According to DFT (PBE), orthorhombic In2Ga2P3As (space group Pmm2) has a theoretical largest gap near EF of 0.571 eV and a theoretical highest occupied to lowest unoccupied eigenvalue gap of 0.571 eV.
According to HSE06@PBE, a neutral sulfur antisite on the selenium site (S_Se) (site 4 of 4) in monoclinic WMoS2Se2 (space group Pm) (supercell of 24 atoms) has a theoretical largest gap near EF of 1.312 eV and a theoretical highest occupied to lowest unoccupied eigenvalue gap of 1.312 eV. In experiments on WMoS2Se2 (alloy, P63/mmc), the optical gap is 1.74 eV (nanostructure, UV-Vis absorbance).
According to DFT (PBEsol), substitutional copper on the hafnium site (Cu_Hf) (site 1 of 2) in tetragonal Hf3ZrO8 (space group I-42m) (on 1 of 6 sublattice sites) has a theoretical largest gap near EF of 3.587 eV and a theoretical highest occupied to lowest unoccupied eigenvalue gap of 0.110 eV.
According to DFT (LDA), tetragonal Ba2ZrTiO6 (space group P4mm) has a theoretical largest gap near EF of 2.298 eV and a theoretical highest occupied to lowest unoccupied eigenvalue gap of 2.298 eV. Measurements on Ba2ZrTiO6 (alloy, Pm-3m) find a band gap of 3.3 eV (diffuse reflectance).
At the HSE06@PBE level, a neutral selenium antisite on the tellurium site (Se_Te) (site 1 of 2) in trigonal Zn3SeTe2 (space group P3m1) (supercell of 24 atoms) shows a theoretical largest gap near EF of 1.453 eV and a theoretical highest occupied to lowest unoccupied eigenvalue gap of 1.453 eV.
At the DFT (r2SCAN) level, substitutional carbon on the nitrogen site (C_N) (site 4 of 4) in monoclinic Si2GeN4 (space group P2_1/m) (on 1 of 16 sublattice sites) shows a theoretical largest gap near EF of 2.085 eV and a theoretical highest occupied to lowest unoccupied eigenvalue gap of 1.155 eV.
According to DFT (PBE), rhombohedral GeSi3 (space group R3) has a theoretical largest gap near EF of 0.416 eV and a theoretical highest occupied to lowest unoccupied eigenvalue gap of 0.416 eV.
At the HSE06@PBE level, a neutral germanium antisite on the silicon site (Ge_Si) (6-fold site) in rhombohedral GeSi5N8 (space group R-3m) (supercell of 28 atoms) shows a theoretical largest gap near EF of 3.406 eV and a theoretical highest occupied to lowest unoccupied eigenvalue gap of 3.406 eV.
At the PBE0 level, Si substituting for N (next to 2 In and 4 Sc) in YSc2In2N5 (space group Immm) (4% Si) (remark: doubtful) shows a theoretical largest gap near EF of 1.495 eV.
At the DFT (r2SCAN) level, monoclinic InAlSb2 (space group Cm) shows a theoretical largest gap near EF of 1.023 eV and a theoretical highest occupied to lowest unoccupied eigenvalue gap of 1.023 eV.
At the DFT (PBEsol) level, substitutional bromine on the chlorine site (Br_Cl) in matlockite-type SrFCl (space group P4/nmm) (on 1 of 8 sublattice sites) shows a theoretical largest gap near EF of 5.570 eV and a theoretical highest occupied to lowest unoccupied eigenvalue gap of 5.570 eV.
According to PBE0@PBE, Rb2Zr3OF12 (space group R-3m) has a theoretical largest gap near EF of 8.791 eV and a theoretical highest occupied to lowest unoccupied eigenvalue gap of 8.791 eV.
At the DFT (LDA) level, substitutional nitrogen on the carbon site (N_C) in 2H-silicon carbide (space group P6_3mc) (+1.5% biaxial strain in the (0001) plane, 1/18 doping) shows a theoretical largest gap near EF of 2.346 eV and a theoretical highest occupied to lowest unoccupied eigenvalue gap of 0.000 eV. Measurements on undoped SiC (2H, P63mc) find a band gap of 3.2 eV.
At the LDA+U level, TiO2 (space group C2221) shows a theoretical largest gap near EF of 3.569 eV and a theoretical highest occupied to lowest unoccupied eigenvalue gap of 3.569 eV. Experiment gives TiO2 (phase not stated) a band gap of 3.03 eV (0 K, direct).
According to r²SCAN+D3(BJ), substitutional aluminum on the germanium site (Al_Ge) in hexagonal GeSiC2 (space group P-6m2) (on 1 of 9 sublattice sites) has a theoretical largest gap near EF of 1.372 eV and a theoretical highest occupied to lowest unoccupied eigenvalue gap of 0.000 eV.
At the DFT (r2SCAN) level, Al substituting for Ge in GeSiN2O (space group P1) (1 in 7) shows a theoretical largest gap near EF of 4.049 eV and a theoretical highest occupied to lowest unoccupied eigenvalue gap of 0.019 eV.
According to DFT (LDA), monoclinic LaYTa2O8 (space group P2) has a theoretical largest gap near EF of 3.819 eV and a theoretical highest occupied to lowest unoccupied eigenvalue gap of 3.819 eV.
At the HSE06@PBE level, trigonal CdZn2Te3 (space group P3m1) shows a theoretical largest gap near EF of 1.596 eV and a theoretical highest occupied to lowest unoccupied eigenvalue gap of 1.596 eV.
According to HSE06@PBE, a neutral sulfur antisite on the selenium site (S_Se) (site 1 of 2) in hexagonal WSSe (space group P-6m2) (supercell of 36 atoms) has a theoretical largest gap near EF of 1.077 eV and a theoretical highest occupied to lowest unoccupied eigenvalue gap of 1.077 eV. When WSSe (P3m1) is measured, the optical gap is 1.9 eV (film, 1 layer, 0 K, photoluminescence).
At the DFT (PBEsol) level, La2Y3LuO9 (space group Cm) shows a theoretical largest gap near EF of 3.530 eV and a theoretical highest occupied to lowest unoccupied eigenvalue gap of 3.530 eV.
At the PBEsol+D3(BJ) level, substitutional nitrogen on the sulfur site (N_S) in hexagonal zinc sulfide (on 1 of 18 sublattice sites) shows a theoretical largest gap near EF of 2.102 eV and a theoretical highest occupied to lowest unoccupied eigenvalue gap of 0.000 eV. Measurements on undoped ZnS (2H, P63mc) find a band gap of 3.91 eV (2 K, gap at Gamma).
According to hybrid DFT (HSE06), trigonal La3YO6 (space group P3m1) has a theoretical largest gap near EF of 5.464 eV and a theoretical highest occupied to lowest unoccupied eigenvalue gap of 5.464 eV.
According to DFT (LDA), monoclinic GaAl2P3 (space group Cm) has a theoretical largest gap near EF of 1.532 eV and a theoretical highest occupied to lowest unoccupied eigenvalue gap of 1.532 eV.
According to DFT (PBEsol), tetragonal Sr4Ti3O10 (space group I4/mmm) has a theoretical largest gap near EF of 1.857 eV and a theoretical highest occupied to lowest unoccupied eigenvalue gap of 1.857 eV. In experiments on Sr4Ti3O10 (I4/mmm), the band gap is 3.39 eV (film, 49.3 nm, in the basal plane, ellipsometry and reflectivity).